[r2SCAN] Na2HgS2 (space group I4/mmm): volume per atom = 25.8 Å³/atom
[LDA] tetragonal InGa2AlAs4 (indium gallium aluminum arsenide) (space group P-42m, No. 111): volume per atom = 23.5 Å³/atom
[WC] rhombohedral TiSiC2 (space group R3m, No. 160), biaxially strained by +2% in the (0001) plane: volume per atom = 12.0 Å³/atom
[PET-MAD-S 1.6 (machine-learned potential)] tetragonal Al3P2As (space group I-4m2, No. 119): volume per atom = 21.3 Å³/atom
[r2SCAN] D022 NbGa3: volume per atom = 15.7 Å³/atom; vs expt.: volume 15.65 Å³/atom (293 K, diffraction)
[r2SCAN] fcc hafnium: volume per atom = 22.4 Å³/atom; vs expt.: Hf (P63/mmc): volume 22.38 Å³/atom (diffraction)
[PBEsol] rock salt tantalum carbide (space group Fm-3m, No. 225), biaxially strained by -1.6% in the (001) plane: volume per atom = 10.7 Å³/atom; vs expt.: unstrained TaC (Fm-3m): volume 11.04 Å³/atom (diffraction)
[r2SCAN] tetragonal B2NP (space group P-4m2, No. 115), +1% [001] uniaxial strain: volume per atom = 8.8 Å³/atom
[PBEsol] MgZnSSe (space group P3m1), at 6 GPa: volume per atom = 20.7 Å³/atom
[PBE] tetragonal Nb-Ti-Mo compound NbTiMo (space group I4mm, No. 107): volume per atom = 16.8 Å³/atom
[PBE] AlB2-type titanium diboride (space group P6/mmm, No. 191): volume per atom = 8.5 Å³/atom; vs expt.: volume 8.55 Å³/atom (diffraction)
[PBEsol+D3] rock salt calcium selenide, at 2 GPa: volume per atom = 24.1 Å³/atom
[LDA] trigonal GaAl2P2As (space group P3m1, No. 156): volume per atom = 20.7 Å³/atom
[optB88-vdW] tetragonal Rh-Cu-Al compound RhCuAl4 (space group I422, No. 97): volume per atom = 15.6 Å³/atom
[PBEsol] trigonal Ti3MoAl2N2 (titanium molybdenum aluminum nitride) (space group P3m1, No. 156): volume per atom = 12.8 Å³/atom
[PET-OMAD-S (machine-learned potential)] TaNbWC3 (space group I4mm): volume per atom = 10.7 Å³/atom